DFT results

## Ti2IrCo2Al (Amm2), biaxial ε∥ = +1.5%, (100) plane
DFT (PBEsol) results
longest distance from Al to its first shell of neighbours: 2.795 Å
strain normal to the (100) plane: -1.693 %

## TiTaPt2Si4 (P2/m)
vdW-DF-cx results
density of states within about 0.2 eV of the Fermi level: 0.421 states/eV per atom

## InGa2N3 (P3m1), shear strain of +2.25% between the [11-20] and [0001] directions
PW91 results
hole mass (harmonic mean over directions): 0.340 m_e

## HfTiGe2Si2 (F222)
PET-OMAD-S (machine-learned potential) results
bulk modulus: 126 GPa

## MgCu2 (Fd-3m), at 15 GPa
DFT (PBEsol) results
volume: 12 Å³ per atom
measured: MgCu2 (Fd-3m) at ambient pressure: volume = 14.42 Å³/atom (diffraction)

## KInHf2Se6 (Amm2)
PET-OMat-S (machine-learned potential) results
volume: 29 Å³ per atom

## AlB2N3 (Cm)
GW (G0W0@PBE) results
computed smallest direct gap: 4.988 eV

## CsGeBr2I (Amm2)
DFT (PBE) results
computed band gap: 0.9 eV

## AlB5N6 (Amm2), at 1.5 GPa
rev-vdW-DF2 results
lattice constant a: 6.367 Å
lattice constant b: 2.588 Å
lattice constant c: 13.75 Å
density: 2.420 g/cm³
mean distance to the nearest neighbour: 1.474 Å
shortest distance from N to its first shell of neighbours: 1.376 Å

## ScAlBi2 (R3m)
DFT (PBE) results
formation energy: -0.1 eV per atom

## W3MoS8 (Imm2), uniaxially strained by -1% along [100]
GFN1-xTB (tight binding) results
computed band gap: 1.5 eV
measured: Mo0.25W0.75S2 (alloy, P63/mmc): band gap = 2.27 eV (1 layer, 300 K, scanning tunnelling spectroscopy)

## thallium bismuth disulfide (R-3m)
DFT (PBEsol) results
computed smallest direct gap: 0.345 eV
measured: band gap = 0.4 eV

## ScGaAl2O6 (R3)
DFT (PBE) results
lowest optical phonon at the zone centre (negative if imaginary): 180.9 cm⁻¹
mean electronic relative permittivity: 4.005
long-wavelength refractive index (mean over directions): 2.001
birefringence (extraordinary less ordinary index): -0.025

## Sr2Ni7Cd3O14 (C2/m)
PBE+U results
formation energy: -1.3 eV per atom

## Sc5InN6 (P4/mmm)
PET-MAD-S 1.6 (machine-learned potential) results
lowest optical phonon at the zone centre (negative if imaginary): 108.6 cm⁻¹

## SrZrNi10 (P6/mmm)
DFT (PBE) results
lattice constant a: 4.871 Å
lattice constant c: 7.954 Å
density: 7.779 g/cm³
mean distance to the nearest neighbour: 2.483 Å

## Al3BP4 (P-43m)
PBE0 results
computed smallest direct gap: 2.643 eV

## LaZnPO (P4/nmm), -0.5% biaxial strain in the (100) plane
DFT (PBE) results
hole mass (harmonic mean over directions): 0.414 m_e
energy relative to the unstrained cell: 0.514 meV/atom
mean in-plane stress, positive in tension: -0.796 GPa

## anhydrous lithium hydroxide (P4/nmm)
PBE+D3(BJ) results
density: 1.575 g/cm³
mean distance to the nearest neighbour: 1.294 Å
lattice constant a: 3.512 Å
shortest distance from Li to another atom: 1.946 Å
measured: density = 1425 kg/m³, or 1.425 g/cm³ (solid near melting temperature), a = 3.549, c = 4.334 Å (tetragonal, single crystal, single-crystal neutron diffraction)

## titanium(IV) oxide (P6422)
r2SCANh results
computed band gap: 4.7 eV
measured: TiO2 (phase not stated): band gap = 3.03 eV (300 K)

## Re13FeB6 (P3m1)
DFT (PBE) results
formation energy: -0.2 eV per atom

## W3MoS2Se6 (P3m1), biaxial ε∥ = +1.6%, (0001) plane
DFT-LDA results
remark: doubtful: the gap is so narrow that the bands may be inverted
electron effective mass: 0.66 electron masses

## PtNi2 (P2/m), +0.5% biaxial strain in the (001) plane
PET-OMat-S (machine-learned potential) results
energy relative to the unstrained cell: 0.786 meV/atom
mean in-plane stress, positive in tension: 1.968 GPa

## Hf4WC5 (R-3m), uniaxially strained by +2.4% along [0001]
PET-MAD-S 1.6 (machine-learned potential) results
volume: 12 Å³ per atom

## CuNi3 (Pm-3m), at 2 GPa
EAM (force field) results
remark: without LO-TO splitting
highest zone-center phonon: 317 cm⁻¹

## In2Ga2N3Sb (P3m1)
r2SCAN+rVV10 results
volume: 17 Å³ per atom

## ScLuO3 (P3m1)
SevenNet-l3i5+D3(BJ) (machine-learned potential) results
remark: without LO-TO splitting
highest zone-center phonon: 538 cm⁻¹

## Co2YSi2 (I4/mmm)
DFT (PBE) results
density: 5.955 g/cm³
mean distance to the nearest neighbour: 2.421 Å
lattice constant a: 3.877 Å
lattice constant c: 9.756 Å
mean distance from the Y site to its 16 nearest neighbours: 3.065 Å
measured: a = 3.888, c = 9.734 Å (powder, X-ray diffraction)

## Pb3ZrTi2O9 (Pmm2), +2% biaxial strain in the (100) plane, other dimensions held
DFT (PBEsol) results
energy relative to the unstrained cell: 6.639 meV/atom
mean in-plane stress, positive in tension: 4.176 GPa

## NbW2MoSe8 (Pmm2), +2% axial strain along [001] at fixed cross-section
rev-vdW-DF2 results
remark: doubtful: the average over energy may be far from the value at the Fermi level itself, and can even change the other way
density of states within about 0.4 eV of the Fermi level: 0.268 states/eV per atom

## Hf2Ta3NbC6 (Pm), biaxial ε∥ = -2%, (001) plane
r2SCAN meta-GGA results
volume: 11 Å³ per atom

## Zr4SSe6Te (P3m1), +1% biaxial strain in the (0001) plane
r2SCAN meta-GGA results
density of states within about 0.4 eV of the Fermi level: 0.109 states/eV per atom